formula	symmetry	method	maximum spin magnetic moment on a single atom [μB]	experimental value
Li2V3BiO8	C2/c	DFT-r2SCAN	1.710	-
O3-potassium chromium disulfide	-	DFT-HSE06	2.864	ordered moment 3.04 μB (for Cr, by neutron scattering)